According to DFT (r2SCAN), CrZn12 (space group Im-3, cubic) (non-spin-polarized) has a bulk modulus of 92 GPa.
According to r2SCAN+rVV10, I2Sn (space group P-3m1, trigonal) has a volume of 40.6 Å³/atom.
At the DFT (r2SCAN) level, NY (space group Cmmm, orthorhombic) shows a computed least direct gap of 0.62 eV. As measured, NY (Fm-3m) has a smallest direct gap of 1.45 eV (powder, optical absorption edge).
At the DFT (r2SCAN) level, the (110) facet of Be12Cu8Sc4Ti2Zn3 (space group I4/mmm, tetragonal) shows a surface energy of 2.01 J/m2.
At the DFT (r2SCAN) level, AuB24Co35Y12 (space group Cmmm, orthorhombic) shows a shear modulus of 137 GPa and a Young's modulus of 336 GPa.
At the hybrid DFT (HSE06) level, Ag2Ba3O5 (space group Pbca, orthorhombic) shows a volume of 17.8 Å³/atom.
According to r2SCAN+rVV10, the (011) facet of MoN5Ta2 (space group Cmcm, orthorhombic) has a surface energy of 1.41 J/m2.
At the DFT (r2SCAN) level, Ag2GeS2Se2Zn (space group C2, monoclinic) shows a magnetic moment of 0.00 μB/atom.
According to r2SCAN+rVV10, the (130) facet of Be2CaO4Sr (space group I-4, tetragonal) has a surface energy of 0.79 J/m2.
According to DFT (r2SCAN), Ce2N (space group R-3m, rhombohedral) has a density of 6.92 g/cm³, an energy above competing phases of 115 meV/atom, a cohesive energy of 5.26 eV/atom and a states at Fermi level of 1.27 per eV per atom.
At the RPBE level, the (001) facet of La2PbSb2Te3 (space group P4/nmm, tetragonal) (remark: on (001), O nearest to Pb, H to Te) shows a barrier to splitting gaseous H2O in RPBE of 1.71 eV, a barrier to splitting adsorbed H2O in RPBE of 1.81 eV and a transition-state energy for splitting H2O in RPBE of 1.71 eV.
At the DFT (r2SCAN) level, CdZn3In2Al2As4S4 (space group P1) shows a binding energy of a hydrogen-like donor of 16.0 meV, an orbital radius of a hydrogen-like donor of 41.4 Å and a static permittivity that screens a point charge of 10.9.
At the r2SCAN with independent particles and HSE06's gap, at long wavelengths level, BaNb2O4 (space group Pbcm, orthorhombic) (gap: HSE06, wavelength: 589, thickness: 500) shows a long-wave refractive index by independent particles of 2.79 and a long-wave birefringence by independent particles of 0.686.
At the DFT (r2SCAN) level, a neutral O vacancy in BaGd2O4 (space group Pnma) shows a change of the net moment by a vacancy of 0.00 μB.
At the r2SCAN+rVV10 level, monazite-type O4PY shows a volume of 11.2 Å³/atom. As measured, O4PY (I41/amd) has a volume of 11.94 Å³/atom (diffraction).
At the DFT (r2SCAN) level, Hf3Ni4Si4 (space group Immm, orthorhombic) shows a density of 9.63 g/cm³, an energy above competing phases of -24 meV/atom, a cohesive energy of 6.00 eV/atom and a states at Fermi level of 0.22 per eV per atom.